First-principles data

| Compound | Space group | Case | Functional | Remark | Result | expt. |
|---|---|---|---|---|---|---|
| monoclinic Cs₅F₄Cl | C2/m | (100) surface plane, film thickness 12.5 Å | HSE06 | - | theoretical band gap 4.88 eV | - |
| WPtCu | P4/nmm | - | r²SCAN | - | formation energy -0.16 eV/atom | - |
| Ni4Au2Sn7 | - | (001) film, about 8 Å thick (on the ordered crystal's own axes), with Si for the outermost Sn | HSEsol | - | work function 4.91 eV | - |
| In6AlP3As4 | Cm | neutral P vacancy (site 2 of 3), 42-atom cell, from the pure elements | HSE06 | doubtful: it includes the strain energy of another functional's geometry | formation energy 0.05 eV | - |
| cubic PdAl₂ | Fm3̄m | platinum dopant on a palladium site, 12.5% Pt substitution | HSE06 | - | density of states within about 0.4 eV of the Fermi level 0.339 states/eV per atom | - |
| CdZn7O8 | Pmm2 | F substituting for O (site 1 of 5), 1 in 16 | HSE06 | - | theoretical widest gap near the Fermi level 1.516 eV; theoretical gap between filled and empty levels 0.000 eV | - |
| Cs2PbGe2Te4 | C2/m | - | HSE06 | - | volume 38.0 Å³/atom | - |
| Ti3Pt | Pm-3n | Pb substituting for Ti, 1 in 24 | SevenNet-0 (machine-learned potential) | - | substitution energy 1.10 eV | - |
| cubic Co₂AlSi | Fm3̄m | (110) surface plane, film thickness 3.9 Å | PBEsol+DMFT | - | largest lasting moment of a d shell in the paramagnet 0.265 μB; largest instantaneous moment of a d shell 1.382 μB; mass enhancement of the quasiparticles 1.462 | - |
| trigonal silver thioaluminate | P3m1 | - | HSE06 | - | lattice constant a 3.515 Å; lattice constant c 6.852 Å; density 4.507 g/cm³; mean distance to the nearest neighbour 2.411 Å; mean distance from Al to its 6 nearest neighbours 2.417 Å | a = 3.5, c = 6.84 Å (diffraction); AgAlS2 (chalcopyrite, I-42d): density = 3.94 g/cm³ |
| ZrMnPt2 | I4/mmm | (100) surface, 12.0 Å film | LDA | - | theoretical band gap 0.00 eV | - |
| triclinic HSbS₂ | P1̄ | neutral antimony self-interstitial, vs. pure elements, 32 atoms/cell | HSE06+D3(BJ) | doubtful: it includes the strain energy of another functional's geometry | formation energy 1.65 eV | - |